Computed values

Cu, at 8 GPa by PBEsol -> density of states N(E) averaged over approximately E_F ± 0.2 eV 0.288 states/eV per atom, average Fermi velocity 11.12 10⁵ m/s, melting point 1712 K [observed: Cu (Fm-3m) at ambient pressure: melting point 1083 °C (annealed)]
tetragonal Ru2Co5Ni [P4/mmm, #123] by r²SCAN -> density of states N(E) averaged over approximately E_F ± 0.2 eV 1.073 states/eV per atom, near-E_F spin polarization -33.38 %, highest spin magnetic moment among all atomic sites 1.910 μ_B
monoclinic ordered Zr0.5Hf0.5O2 [P21, #4] by PBEsol -> average nearest-neighbor distance at the 7-coordinate Hf site 2.136 Å
tetragonal Ba2ZrTiO6 [P4mm, #99] by HSE06 -> calculated band gap 3.1 eV [observed: Ba2ZrTiO6 (alloy, Pm-3m): band gap 3.3 eV (diffuse reflectance)]
orthorhombic NbZrTi2O8 [Imm2, #44] by PBEsol (remark: doubtful: it includes the strain energy of another functional's geometry) -> E_form -3.0 eV per atom
tetragonal CdP2 [I4122, #98], lattice fixed to that of CdAs2 by PBEsol -> calculated lowest direct band-gap energy E_dir 1.002 eV [observed: unstrained CdP2 (P43212): band gap 2.02 eV (single crystal, 293 K)]
Cd3ZnSe4 [P3m1], +4.5% uniaxial strain along [11-20] by PBEsol -> V/N 27 Å³ per atom
monoclinic Li2TaNbO6 [C2, #5], +3% axial strain along [001] at fixed cross-section by PBEsol (remark: doubtful) -> directionally averaged hole effective mass (harmonic mean) 1.612 mₑ
monoclinic LiAgCuTe2 [C2/m, #12] by PBEsol -> V/N 25 Å³ per atom
rhombohedral NbTaW2Mo4 [R-3m, #166] by PBEsol -> E_form -0.1 eV per atom
β-Hg2MoO4 [P21/c, #14] by r²SCAN+D3(BJ) -> shortest center-to-vertex distance in the Hg coordination polyhedron 2.174 Å, longest Hg bond length in the first coordination shell 2.213 Å
orthorhombic HfMoB4 [Pmmm, #47] by PBE -> density of states N(E) averaged over approximately E_F ± 0.2 eV 0.357 states/eV per atom
Nb4AlN5 [C2/m], -3% biaxial strain in the (100) plane by r²SCAN (remark: doubtful) -> energy difference ΔE with respect to the unstrained lattice 15.13 meV atom⁻¹
pyrophanite (MnTiO3) [R-3, #148] by rev-vdW-DF2+U -> total magnetic moment per atom 0.0 μB/atom
trigonal MoTaS2Se2 [P3m1, #156] by PBE+D3(BJ) -> density ρ 7.158 g/cm^3, mean nearest-neighbor separation 2.476 Å, unit-cell edge length a 3.290 Å, cell length c 12.35 Å, average nearest-neighbor distance at the 6-coordinate Ta site 2.516 Å
ferroelectric LiNbO3, -1.2% equibiaxial strain in (11-20) by HSE06@PBE -> calculated lowest direct band-gap energy E_dir 5.460 eV [observed: unstrained LiNbO3 (R3c): smallest direct gap 4.3 eV (single crystal, 298 K, direct transition)]
monoclinic Pt2Ru2GeSi3 [Pm, #6], -1.5% equibiaxial strain in (001) by PBEsol -> V/N 14 Å³ per atom
trigonal ordered MoSe1.5Te0.5 [P3m1, #156], +0.8% equibiaxial strain in (0001) by PET-MAD-S 1.6+D3(BJ) (machine-learned potential) -> V/N 22 Å³ per atom
zinc-blende SiGe [F-43m], -0.5% biaxial strain in the (001) plane by GFN1-xTB (tight binding) -> energy difference ΔE with respect to the unstrained lattice 0.419 meV atom⁻¹, avg. in-plane stress (+ = tension) -0.582 GPa
AuGaTe2 [R3m] by PBE -> E_form -0.2 eV per atom
cubic CsPbBr3 [Pm-3m] by PW91 -> directionally averaged hole effective mass (harmonic mean) 0.172 mₑ [observed: CsPbBr3 (Pnma): hole mass 0.26 m_e (angle-resolved photoelectron spectroscopy)]
Hf3MoSi4 [Pm] by PBEsol -> total magnetic moment per atom 0.1 μB/atom
tetragonal Al4PAsSb2 [I-4, #82] by LDA -> calculated band gap 1.1 eV
cubic LiNiGa2 [Fm-3m, #225] by vdW-DF2 -> density of states N(E) averaged over approximately E_F ± 0.2 eV 0.352 states/eV per atom, average Fermi velocity 8.224 10⁵ m/s
Mg2CdZn2O5 [R3m], -1.5% uniaxial strain along [0001] by mBJ -> directionally averaged hole effective mass (harmonic mean) 1.315 mₑ
simple cubic Sn by PBE -> density ρ 6.757 g/cm^3, mean nearest-neighbor separation 3.078 Å, unit-cell edge length a 3.078 Å, average nearest-neighbor distance at the 3-coordinate Sn site 3.078 Å [observed: Sn (body-centred tetragonal, I41/amd): density 7.28 g/cm³]
orthorhombic ordered Hf0.25Ti0.75Si2 [C222, #21] by PET-MAD-S 1.6 (machine-learned potential) -> E_form -0.5 eV per atom
monoclinic NaSc2AuO4 [C2/m, #12] by PBEsol (remark: doubtful: it includes the strain energy of another functional's geometry) -> E_form -2.5 eV per atom
orthorhombic In2GaP3 [Imm2, #44], +0.8% strain applied along the [010] axis by PBEsol -> calculated lowest direct band-gap energy E_dir 0.769 eV
tetragonal SrPbHfTiO6 [I-4, #82], +2% equibiaxial strain in (100) by MACE-MPA-0 (machine-learned potential) -> V/N 14 Å³ per atom
rhombohedral TlBiTe2 [R-3m, #166] by PBE -> unit-cell edge length a 4.584 Å, cell length c 23.94 Å, density ρ 7.645 g/cm^3, mean nearest-neighbor separation 3.252 Å [observed: a = 4.509, c = 23.13 Å (F5_1), density 8.06 g/cm³]
monoclinic CuBiBr2I2 [P2/m, #10], at 1.5 GPa by PBE+D3(BJ) -> V/N 30 Å³ per atom